{"compound": "orthorhombic C3HfTi2", "space_group": "Immm", "method": "SCAN", "theoretical band gap [eV]": 0.00}
{"compound": "monoclinic ordered W0.5Mo0.5Si2", "space_group": "P21/m", "method": "PET-OMat-S (machine-learned potential)", "formation energy [eV per atom]": -0.41}
{"compound": "orthorhombic CN2Nb3", "space_group": "Immm", "method": "DFT (PBE)", "remark": "doubtful: it includes the strain energy of another functional's geometry", "formation energy [eV per atom]": -0.88}
{"compound": "monoclinic ordered Ge0.5Si0.5O2(1 0 0) slab", "space_group": "P21", "system": "4.3 Å thick film", "method": "MACE-MPA-0 (machine-learned potential)", "surface energy [J/m²]": 0.46}
{"compound": "c-Si(0 0 1) slab", "system": "6.8 Å slab, dangling bonds saturated with H", "method": "r2SCAN+rVV10", "theoretical band gap [eV]": 1.90, "experiment": "bulk Si (diamond cubic, Fd-3m): band gap = 1.12 eV (300 K, absorptance spectroscopy with Tauc analysis)"}
{"compound": "trigonal CaLiP", "space_group": "P31m", "system": "magnesium atom occupying a lithium lattice site, 1 in every 9 substituted", "method": "DFT (PBEsol)", "substitution energy [eV]": 1.25}
{"compound": "Ba4Zn2AsPBi2", "space_group": "Cm", "method": "DFT (PBE)", "mean distance from As to its 2 nearest neighbours [Å]": 2.623, "mean distance from P to its 2 nearest neighbours [Å]": 2.493}
{"compound": "Ru2GeSi", "space_group": "P21", "method": "PW91", "remark": "doubtful: it includes the strain energy of another functional's geometry", "formation energy [eV per atom]": -0.41}
{"compound": "Fe2Co2PtNi", "space_group": "P4/mmm", "method": "DFT (PBE)", "remark": "without LO-TO splitting", "highest zone-center phonon frequency [cm⁻¹]": 277}
{"compound": "rhombohedral Li2NbO6Ta", "space_group": "R3", "system": "neutral niobium monovacancy, periodic cell with 40 atoms", "method": "DFT (PBEsol)", "net spin moment of the cell [μB]": 5, "largest spin moment on one atom [μB]": 0.819}
{"compound": "InAlPSb", "space_group": "R3m", "system": "(11-20) surface, 10.5 Å film", "method": "RPBE", "ionization potential [eV]": 4.44}
{"compound": "zinc-blende SeZn(1 1 0) slab", "space_group": "F-43m", "system": "9.8 Å thick film", "method": "Stillinger-Weber (force field)", "surface energy [J/m²]": 0.95, "experiment": "surface energy = 0.6 J/m² ((110) face, fracture energy, fracture experiments)"}
{"compound": "tetragonal BiLi(1 1 0) slab", "space_group": "P4/mmm", "system": "14.1 Å thick film", "method": "AM05", "work function [eV]": 3.64}
{"compound": "Al2ZrO5", "space_group": "Cmcm", "method": "AM05+U", "mean electron effective mass [electron masses]": 1.49}
{"compound": "orthorhombic Ge2O8SiSn", "space_group": "Cmmm", "system": "neutral oxygen monovacancy (next to 1 Ge, 1 Si and 1 Sn), vs. pure elements, 24 atoms/cell", "method": "r2SCAN meta-GGA", "formation energy [eV]": 4.90}
{"compound": "cubic ordered KI0.25Cl0.75", "space_group": "Pm-3m", "method": "PBE+SOC", "volume [Å³ per atom]": 36.5}
{"compound": "cubic ordered Ba0.75Sr0.25(1 1 0) slab", "space_group": "Fm-3m", "system": "10.3 Å thick film", "method": "PBE+D3(BJ)", "work function [eV]": 2.44}
{"compound": "hexagonal Li2MgPb(0001) slab", "space_group": "P63/mmc", "system": "8.6 Å thick film", "method": "r2SCAN+D3(BJ)", "remark": "doubtful: the k-mesh, or the interpolation on it, may be too coarse", "work function [eV]": 2.98}
{"compound": "body-centered cubic Mo", "method": "DFT-LDA", "density of states within about 0.4 eV of the Fermi level [states/eV per atom]": 0.662}
{"compound": "orthorhombic MoN2Ti3(0 1 0) slab", "space_group": "Imm2", "system": "8.3 Å thick film", "method": "r2SCAN meta-GGA", "surface energy [J/m²]": 2.00}
{"compound": "LaIr2Si2", "space_group": "I4/mmm", "method": "DFT (PBE)", "density of states within about 0.2 eV of the Fermi level [states/eV per atom]": 0.376}
{"compound": "TaNb4CN4", "space_group": "P-6m2", "system": "O substituting for N (next to 6 Nb), 1 in 16", "method": "DFT (PBE)", "lattice constant a [Å]": 2.975, "lattice constant c [Å]": 14.43, "mean distance from the doped site to its 6 nearest neighbours [Å]": 2.273, "change in volume per atom [%]": 0.108}
{"compound": "orthorhombic O2Si", "space_group": "Pna21", "method": "DFT (PBEsol)", "remark": "doubtful", "lattice constant b [Å]": 7.069}
{"compound": "TiP-type AsZr", "system": "silicon atom occupying an arsenic lattice site (site 2 of 2), 1 in every 16 substituted", "method": "DFT (PBE)", "lattice constant a [Å]": 3.830, "lattice constant c [Å]": 12.97, "mean distance from the doped site to its 6 nearest neighbours [Å]": 2.779, "change in volume per atom [%]": -0.059}